First-principles data

* Ga2ScO4 [#12]: hybrid DFT (HSE06) net magnetic moment 0.00 μB/atom
* NbFeO4 [#113]: r2SCANh largest atomic moment 3.99 μB, magnetisation 0.00 T, lead of parallel spins over the best other order -99 meV per magnetic atom
* HfSiO4 [#141], temperature: 300: DFT (r2SCAN) lattice thermal conductivity in its best direction at 300 K by the Boltzmann equation in r2SCAN 21.63 W/(m K), mean lattice thermal conductivity with one isotope of each element at 300 K by the Boltzmann equation in r2SCAN 19.85 W/(m K), share of the heat-carrying phonons' scattering that is by four-phonon collisions at 300 K by the Boltzmann equation in r2SCAN 3.0 %, free path beyond which half of the heat is carried at 300 K by the Boltzmann equation in r2SCAN 82.5 nm, lattice thermal conductivity along a at 300 K by the Boltzmann equation in r2SCAN 18.76 W/(m K), lattice thermal conductivity along b at 300 K by the Boltzmann equation in r2SCAN 18.76 W/(m K); vs experiment: thermal conductivity = 13.3 W/(m K) (polycrystal, 97.6% dense, 303 K, laser flash and hot disk)
* Tc3YSi2 [#66]: r2SCAN+rVV10 formation energy -0.47 eV/atom
* Li2SnSe2Cl2 [P-3m1]: r2SCAN with the gap of HSE06, with independent particles film's extinction coefficient k at 193 nm 1.54, film's refractive index n at 193 nm 1.89
* VPO5 [#129], temperature: 300: Boltzmann equation in PET-MAD, on a structure that the potential relaxed and DFT didn't mean lattice thermal conductivity at 300 K by the Boltzmann equation in a learned potential 6.93 W/(m K), lattice thermal conductivity in its best direction at 300 K by the Boltzmann equation in a learned potential 9.92 W/(m K), lattice thermal conductivity in its worst direction at 300 K by the Boltzmann equation in a learned potential 0.96 W/(m K), ratio of the best direction's lattice thermal conductivity to the worst's at 300 K by the Boltzmann equation in a learned potential 10.34, mean lattice thermal conductivity with one isotope of each element at 300 K by the Boltzmann equation in a learned potential 6.94 W/(m K), mean width of the phonons, as a share of their frequency, at 300 K by the Boltzmann equation in a learned potential 2.36 %
* Nb2TaBiS6 [#182], temperature: 300, mass of: Nb, mass: 180.9: Boltzmann equation in r2SCAN, with Nb's mass set to 180.9 mean lattice thermal conductivity at 300 K by the Boltzmann equation in r2SCAN, with one element's mass changed 7.57 W/(m K), lattice thermal conductivity in its best direction at 300 K by the Boltzmann equation in r2SCAN, with one element's mass changed 9.90 W/(m K), lattice thermal conductivity in its worst direction at 300 K by the Boltzmann equation in r2SCAN, with one element's mass changed 2.90 W/(m K), ratio of the best direction's lattice thermal conductivity to the worst's at 300 K by the Boltzmann equation in r2SCAN, with one element's mass changed 3.41, mean lattice thermal conductivity with one isotope of each element at 300 K by the Boltzmann equation in r2SCAN, with one element's mass changed 7.61 W/(m K), mean width of the phonons, as a share of their frequency, at 300 K by the Boltzmann equation in r2SCAN, with one element's mass changed 0.60 %
* OF [C2]: the Bethe-Salpeter equation for an X-ray absorption spectrum (on r2SCAN's bands) cross-section at the first peak of the O K edge by the Bethe-Salpeter equation 7.09 Mb